DFT results

Calculations on BeSe (P4/nmm) with rVV10 (remark: without LO-TO splitting) yield a top optical phonon of 591 cm-1. Experimentally, BeSe (F-43m) has a highest zone-centre phonon of 501 cm⁻¹ (film, Raman scattering). With r²SCAN, we obtain for Ga3Al2N5 (I-4m2) a volume of 11 Å³/atom. Calculations on LaY2In3 (P4/mmm) with PET-OMat-S (machine-learned potential) yield a lowest optical phonon at the zone centre (negative if imaginary) of 64.49 cm⁻¹. Calculations on Mg3HfTi2Ir3Al3 (Imm2) with DSH yield a calculated band gap of 1.3 eV. With PET-OMat-S (machine-learned potential), we obtain for TiZr2MoN4 (P3m1) a lowest optical phonon at the zone centre (negative if imaginary) of 94.61 cm⁻¹. With r²SCAN, we obtain for BaMgS2O8 (R-3) a volume of 13 Å³/atom. With r²SCAN+rVV10, we obtain for Zr4TeSe7 (P3m1) (remark: doubtful: it includes the strain energy of another functional's geometry) an energy of formation of -1.5 eV/atom. With r²SCAN, we obtain for Hf4AuN2S (P-6m2) a lattice constant a of 3.288 Å, a lattice constant c of 12.86 Å, a density of 13.38 g/cm³ and a mean distance to the nearest neighbour of 2.379 Å. With HSE06, we obtain for In2PSb (C2/m) (remark: without LO-TO splitting) a top optical phonon of 180 cm-1. Calculations on TaNb2N3 (P63/mmc) with PBEsol yield a density of states within about 0.4 eV of the Fermi level of 0.213 states/eV per atom. Calculations on Sc2AsO2 (I4/mmm) with HSE06 yield a bulk modulus of 97 GPa. Calculations on Mg4TeS3 (Cm) with RS-DDH yield a calculated band gap of 3.4 eV. With PBEsol, we obtain for SbTeS (C2/m) a calculated band gap of 0.3 eV. With r²SCAN, we obtain for CsAuO (Cmcm) an energy of formation of -0.9 eV/atom. Calculations on TiTa5Pt2 (P-4m2) with EAM (force field) yield a lowest optical phonon at the zone centre (negative if imaginary) of 66.07 cm⁻¹. Calculations on AgCd2GaO4 (Pmn21) with r²SCAN yield a volume of 15 Å³/atom.